Computed values

crystal  symmetry  functional  atomic volume [Å³/atom]  measured
triclinic Mn₃NiLa₄O₁₂  No. 2  r2SCAN+rVV10  11.6  -
SnCl2  R-3  r2SCAN+rVV10  36.4  SnCl2 (Pnma): volume 26.49 Å³/atom (diffraction)